## LiIrIn2 (space group #225)
DFT-LDA results
volume: 16.2 Å³ per atom
observed: volume 16.88 Å³/atom (diffraction)